Calculated properties

- Fe4 Mg1 Y1 in F4̄3m, cubic: HSE06 formation energy per atom 0.07 eV atom⁻¹
- Nb4 W1 in P1̄, triclinic: PBEsol near-Fermi-level density of states (DOS, window half-width ≈ 0.4 eV) 1.131 states/eV per atom, maximum zone-centre phonon frequency ω_max of the modelled cell 227.3 cm-1
- Ba1 Cd2 Cs2 Se4 in C2/m, monoclinic, uniaxial strain ∥ [100]: +3.6%: HSE06 computed E_g^dir 2.361 eV
- Cu1 Pb1 Rh2 in Fm3̄m, cubic: SCAN near-Fermi-level density of states (DOS, window half-width ≈ 0.2 eV) 0.382 states/eV per atom, mean magnitude of the group velocity on the Fermi surface 5.361 10⁵ m/s
- B19 TiAu in Pmma, -3% biaxial strain in the (100) plane: HSE06 V/N 16.2 Å³ per atom; vs experiment: unstrained TiAu (Pm-3m): volume = 17.23 Å³/atom (diffraction)
- Ge1 Pt1 Ti1 in Pnma, orthorhombic, lattice parameters set to TiNiGe values: MS2 computed E_gap 0.00 eV
- Ca1 H1 Sb1 Zn1 in R3̄m, rhombohedral: N12 formation energy per atom -0.37 eV atom⁻¹
- Ga4 Mg1 P4 S1 in R3m, rhombohedral, lattice parameters set to CdGa₄P₄S values: HSE06 computed E_g^dir 2.090 eV
- stannite Cu₂HgSnS₄, uniaxial strain ∥ [110]: -1%: PET-OMat-S (machine-learned potential) E(ε) − E(0) 0.478 meV atom⁻¹, uniaxial normal stress (compression negative) -0.696 GPa
- Ag1 Sc3 Se8 Y2 in R3m, rhombohedral: PBEsol θ_D^el 186.8 K
- ScIn3AlN5 in R3m: TM conduction-band effective mass 0.12 m_e
- Hf1 Rh6 Ta1 in P4/mmm, tetragonal: PBEsol (remark: without LO-TO splitting) maximum zone-center phonon frequency (no LO-TO splitting) 234 cm-1
- In2 S1 Se1 in P3m1, trigonal: rVV10 lowest Γ-point phonon frequency excluding acoustic modes (imaginary reported as negative) 20.65 cm-1
- Mn1 Ta3 in P4/mmm, tetragonal: LDA computed E_gap 0.00 eV
- Cs1 F3 Li2 in I4/mmm, tetragonal: HSE06 computed E_gap 9.37 eV
- monoclinic silver carbonate: HISS (remark: without LO-TO splitting) maximum zone-center phonon frequency (no LO-TO splitting) 1617 cm-1